Calculated properties

hcp columbium (P6_3/mmc) was studied in r2SCAN meta-GGA (remark: doubtful: it includes the strain energy of another functional's geometry), where its total energy with respect to the body-centered cubic phase equals 309.9 meV per atom.
Within PET-OMat-S (machine-learned potential), IrCo (P6_3/mmc) (biaxially strained by +3.6% in the (0001) plane) (remark: not the ground state) is found to have an energy relative to the unstrained structure of 49.57 meV per atom and a half-trace of the in-plane stress tensor (compression negative) of 16.04 GPa.
ordered Zr0.375Ti0.625Si (Pmm2) was studied in DFT-LDA, where its calculated bandgap equals 0.00 eV.
Within GGA-PBEsol, ordered Zn0.5Cd0.5SO4 (Amm2) is found to have a mean atomic volume of 11.8 Å3/atom.
Within GGA-PBEsol, Hf2SnO6 (P-3m1) is found to have an E_form of -2.92 eV atom⁻¹.
In2SSeTe (R3m) was studied in DFT-LDA, where its mean atomic volume equals 24.8 Å3/atom.
Mn2Co2N (Cmmm) (ε_[100] = +0.5%, uniaxial) was studied in GGA-PBE, where its maximum first-shell N–neighbour separation r_max equals 1.966 Å and its avg. transverse strain εT equals -0.178 %.
Ba3ZrTi2O9 (Pmm2) was studied in rigid-ion Morse (force field) (remark: doubtful), where its mean atomic volume equals 13.5 Å3/atom.
Within GGA-PBE, ordered PbS0.5Te0.5 (C2/m) is found to have a crystal density of 6.330 g/cm³, an average nearest-neighbor distance ⟨dNN⟩ of 2.970 Å, a lattice constant a of 15.96 Å, a cell parameter along the b axis of 4.864 Å, a c of 9.821 Å and a β angle of the conventional unit cell of 127.8 deg.
Li2ZrMoO6 (R3) was studied in GGA-PBE, where its lattice constant a equals 5.222 Å, its c equals 14.03 Å, its crystal density equals 4.467 g/cm³, its average nearest-neighbor distance ⟨dNN⟩ equals 1.948 Å, its distance from zirconium to the closest atom in its first coordination shell equals 1.996 Å and its maximum first-shell Zr–neighbour separation r_max equals 1.996 Å.
Within mBJ, Pb3HfSn2O9 (Cmmm) is found to have an electron band mass of 0.39 m0.
Within DFT-LDA, ordered Hg0.5Zn0.5Te (R3m) (lattice fixed to that of CdZnTe2) (remark: without LO-TO splitting) is found to have a highest Γ-point phonon frequency of 182 cm-1.
Within GGA-PBEsol, Mg2AsH (P4/mmm) (remark: without LO-TO splitting) is found to have a highest Γ-point phonon frequency of 861 cm-1.
Within r2SCAN meta-GGA, TiTa2Nb2Ru5 (P4/mmm) (at a pressure of 5 GPa) is found to have a mean atomic volume of 15.3 Å3/atom.
ScIn2GaO6 (R3) was studied in MACE-MPA-0 (machine-learned potential), where its stiffness matrix element C44 equals 65.09 GPa, its ν_VRH equals 0.316, its speed of sound (longitudinal, polycrystalline) equals 6.452 km s⁻¹, its polycrystalline shear wave velocity equals 3.349 km s⁻¹ and its ΘD (elastic) equals 486.3 K.
As measured, TaO2F (perovskite-type with empty A site, Pm-3m) has a band gap of 4.1 eV (powder, diffuse reflectance). Within HSE06@PBE, tantalum dioxide fluoride (P4_2/mmc) is found to have a calculated lowest direct band-gap energy E_dir of 4.354 eV.
ScCu2InO4 (C2/m) (ε_[001] = +1%, uniaxial) was studied in GGA-PBEsol (remark: doubtful), where its average electronic part of the relative permittivity equals 5.707 and its long-wavelength index of refraction (isotropic average) equals 2.389.
Within GGA-PBEsol, ordered InGa0.5Al0.5O3 (R3) (ε_[1-100] = -1.5%, uniaxial) is found to have a mh* (harmonic average over directions) of 1.620 m0, an energy relative to the unstrained structure of 2.061 meV per atom and a uniaxial stress (+ tensile, − compressive) of -3.974 GPa.
Within PET-OMAD-S+D3(BJ) (machine-learned potential), ordered SnPtS3.5Se0.5 (P3m1) (biaxially strained by -0.75% in the (0001) plane) (remark: doubtful: it relaxed to a cell whose proportions differ from the given one's by over 8%) is found to have an energy relative to the unstrained structure of 0.984 meV per atom and a half-trace of the in-plane stress tensor (compression negative) of -1.129 GPa.
Within GGA-PBEsol, TiSi (Cmmm) is found to have a mean atomic volume of 14.2 Å3/atom.
Within PET-OMAD-S+D3(BJ) (machine-learned potential), an isolated sheet of ZnSnBr6 is found to have an average in-plane Young's modulus of the sheet of 22.24 N/m.
Within r2SCAN meta-GGA, Ti3AlSi (Pm-3m) is found to have an E_form of 0.11 eV atom⁻¹.
ordered Cs0.5Na0.5F (P4/mmm) was studied in GGA-PBEsol, where its lowest ω_opt(Γ) (< 0 if imaginary) equals -163.1 cm-1, its average electronic part of the relative permittivity equals 2.199, its long-wavelength index of refraction (isotropic average) equals 1.483 and its signed birefringence (nε − nω) equals -0.010.
Within GGA-PBEsol, NiRu (P4/mmm) is found to have a DOS near EF (about ±0.2 eV) of 1.322 states/eV per atom and an average electron speed at the Fermi level of 3.853 10⁵ m/s.